Computed values

* TiV3O8 [Immm]: SevenNet-0 (machine-learned potential) volume per atom 10.5 A^3/atom
* CuGaRbAs2 [P-4m2], at 2 GPa: PET-MAD-S 1.6 (machine-learned potential) volume per atom 25.1 A^3/atom
* PrLaCl6 [P-6], (0001) biaxial strain, ε = +1.6%: HSE06 calculated Eg 4.51 eV
* MgZr [P-6m2]: GGA-PBE calculated Eg 0.00 eV
* SnSi5 [P3m1], shear strain of +2.4% between the [0001] and [11-20] directions: r²SCAN average nearest-neighbor distance 2.384 angstrom, minimum first-shell distance around Sn 2.501 angstrom, longest Sn bond length in the first coordination shell 2.597 angstrom
* Al2InN3 [Cm], (010) biaxial strain, ε = +2.4%: MACE-MPA-0 (machine-learned potential) energy relative to the unstrained structure 14.49 meV/atom, average in-plane normal stress (+ tensile, − compressive) 7.855 GPa
* ordered Sn0.5Ge0.5 [Imm2], uniaxial strain ∥ [010]: +1%: r²SCAN DOS near EF (about ±0.2 eV) 0.057 states/eV per atom, energy relative to the unstrained structure 0.693 meV/atom, uniaxial stress (tension positive) 0.858 GPa
* ordered W0.5Mo0.5S2, 2D slab, uniaxial strain of -2% in the sheet plane, transverse to the shortest primitive vector: GGA-PBE (remark: doubtful) directional harmonic mean hole mass ⟨1/mh*⟩⁻¹ 0.523 m_e
* Mn2CaSb2 [P-3m1], -2.4% (0001) biaxial strain, out-of-plane dimension fixed: r²SCAN net magnetization 0.00 μB per atom
* TiHfMg2O6 [Fm-3m]: GGA-PBE me* 0.28 m_e
* HfO2 [P42/nmc], +2.4% uniaxial strain along [001]: HSE06@PBE calculated Eg 6.46 eV [experiment: unstrained HfO2 (phase not stated): band gap 5.5 eV]
* FeTeO4 [Cmmm]: r²SCAN (remark: not the ground state) net magnetization 0.72 μB per atom
* Ni2ThGe2 [I4/mmm]: r²SCAN E_form -0.72 eV per atom
* CGe4Si7 [Cm]: SevenNet-0 (machine-learned potential) (remark: without LO-TO splitting) ω_max(Γ) 596 cm^-1
* Cd6Se5Te [Cm], (010) biaxial strain, ε = +2.25%: r²SCAN volume per atom 30.6 A^3/atom
* Nb2HfCN2 [Immm]: GGA-PBEsol calculated Eg 0.00 eV
* B1 barium telluride: GGA-PBE (remark: without LO-TO splitting) ω_max(Γ) 88 cm^-1
* rock salt rubidium bromide: r²SCAN volume per atom 41.5 A^3/atom [experiment: volume 40.65 Å³/atom (diffraction)]
* lead telluride [Cmcm]: HSE06@PBE calculated direct gap Eg,dir 1.324 eV [experiment: PbTe (rocksalt, Fm-3m): smallest direct gap 0.32 eV (300 K, direct)]
* Al2YLuO6 [R32], at 1.5 GPa: GGA-PBE volume per atom 10.2 A^3/atom
* ordered InAs0.5Sb0.5 [P3m1]: r²SCAN volume per atom 31.8 A^3/atom
* SrPd2As2 [P4/nmm]: GGA-PBEsol (remark: doubtful: it includes the strain energy of another functional's geometry) E_form -0.81 eV per atom
* ordered Sc0.75In0.25N [P4/mmm]: GGA-PBE VRH shear modulus G 129.3 GPa, Young's modulus E in the Hill approximation 315.3 GPa, elastic tensor component C11 384.1 GPa, elastic tensor component C12 72.47 GPa, elastic tensor component C13 113.9 GPa
* Sc2Se2Te [I-4m2]: GGA-PBEsol (remark: doubtful: the gap is so narrow that the bands may be crossed or inverted) calculated direct gap Eg,dir 0.210 eV